Computed values

At the r2SCAN+rVV10 level, a neutral Ga vacancy in TiFe2Ga (space group Fm-3m) (32-atom cell, from the pure elements) (remark: doubtful) shows a formation energy of 2.3 eV.
At the PBEsol level, a Ru dopant on a vanadium site (Ru<sub>V</sub>) in VScO<sub>4</sub> (space group C2/c, No. 15) (1 in 4) shows a calculated widest gap near the Fermi level of 0.994 eV and a calculated gap between filled and empty levels of 0.032 eV. Measurements on undoped VScO4 (I41/amd) find an optical gap of 3.49 eV (77 K, lowest band of the luminescence excitation spectrum).
At the r²SCAN level, neutral vanadium on the Nb site in Mo<sub>2</sub>VNb (space group Fm-3m, No. 225) (32-atom cell) shows a density of states within about 0.4 eV of the Fermi level of 0.752 states/eV per atom.
At the HISS+SOC level, a (100)-oriented Si<sub>2</sub>GeSn surface (space group P2/m, No. 10) (13.3 Å film, hydrogen-capped) shows a calculated smallest direct gap of 0.879 eV.